Simulation summary

Si(BO3)Cl (P-3)
functional: vdW-DF-cx
magnetic moment: 0.00 μB per atom

tetragonal strontium yttrium aluminum oxide (SrY<sub>2</sub>Al<sub>2</sub>O<sub>7</sub>) (I4/mmm)
functional: DFT (r2SCAN)
bulk modulus: 190 GPa

CdCl2-type cobalt chloride (R-3m)
functional: DFT (HSE06)
band gap of the HSE06 run from which G0W0 starts: 4.19 eV

orthorhombic cesium potassium sulfide (CsKS<sub>3</sub>) (Cmc2<sub>1</sub>)
functional: r2SCAN+rVV10
calculated band gap: 1.70 eV

KLiYF5 (P21/c)
functional: DFT (r2SCAN)
density: 3.52 g/cm³
energy above competing phases: -2 meV/atom
cohesive energy: 5.18 eV/atom

rhombohedral intermetallic La<sub>2</sub>Cu<sub>5</sub>Zn<sub>12</sub> (R-3m)
functional: DFT (r2SCAN)
magnetic moment: 0.00 μB per atom

rock-salt KCl (Fm-3m)
functional: DD-RSH-CAM
calculated band gap: 9.21 eV
measured: band gap = 8.5 eV

orthorhombic ZnSiAsP (I2<sub>1</sub>2<sub>1</sub>2<sub>1</sub>)
functional: r2SCAN+rVV10
formation energy: -0.32 eV per atom